Within rVV10, VClBr3 (Pmn21) (at 1 GPa) is found to have a mean density of states in a window of roughly ±0.2 eV centred on EF of 0.895 states/eV per atom, a spin polarisation of the electronic states near the Fermi level of 100 % and a largest on-site spin moment of 0.933 μ_B.
Cu₄AlSn (F4̄3m, #216) was studied in HSE06, where its calculated E_gap equals 0.0 eV.
W (Pm-3n) (-1.5% biaxial strain in the (001) plane) was studied in spline MEAM (force field) (remark: without LO-TO splitting), where its top zone-centre optical mode equals 265 cm⁻¹.
KCaYF6 (P-6) was studied in WC, where its average volume per atom equals 13 Å³ per atom.
TiSn2Se6 (C2/m) (-1.2% uniaxial strain along [010]) was studied in r²SCAN+D3(BJ), where its strain energy equals 1.252 meV/atom and its uniaxial stress σ (positive in tension) equals -1.258 GPa.
ordered TaGe₀.₅Si₁.₅ (P4mm, #99) was studied in PBEsol, where its orientationally averaged ρλ figure of merit equals 13.08 10⁻¹⁶ Ω m², its in-plane ρ0 × λ (⊥ c) equals 11.93 10⁻¹⁶ Ω m², its ρ × λ parallel to the c axis equals 16.21 10⁻¹⁶ Ω m², its Poisson's ratio (Voigt–Reuss–Hill average) equals 0.179, its aggregate compressional wave velocity VP equals 6.297 km s⁻¹ and its vt (polycrystal) equals 3.936 km s⁻¹.
Within PET-MAD-S 1.6 (machine-learned potential), LaTiIr₂Ga (I4̄m2, #119) is found to have a Hill-averaged shear modulus GH of 26.24 GPa, an aggregate Young's modulus Y (VRH) of 73.66 GPa, a single-crystal elastic constant C11 of 149.5 GPa, a single-crystal elastic constant C12 of 106.2 GPa, a single-crystal elastic constant C13 of 115.9 GPa and a single-crystal elastic constant C33 of 180.9 GPa.
NaLuTe₂ (R3̄m, #166) was studied in DD-r²SCANH, where its calculated E_gap equals 2.4 eV.
α-titanium (P6₃/mmc, #194) (+1.5% biaxial strain in the (10-10) plane) was studied in PBEsol, where its electrical resistivity at 300 K equals 53 μΩ cm. In the lab, unstrained Ti (P63/mmc) shows a resistivity of 39 μΩ cm (polycrystal, 273 K, handbook value).
Within HSE06, Mg₂As₂S₄BrCl (Cm, #8) is found to have a B0 of 23 GPa.
RbKLi2Se2 (P4mm) was studied in HSE06, where its calculated E_gap equals 3.4 eV.
LaRu₂Si₂N (I4/mmm, #139) (-3% uniaxial strain along [110]) was studied in r2SCAN, where its mean density of states in a window of roughly ±0.2 eV centred on EF equals 0.289 states/eV per atom, its strain energy equals 9.295 meV/atom and its uniaxial stress σ (positive in tension) equals -6.317 GPa.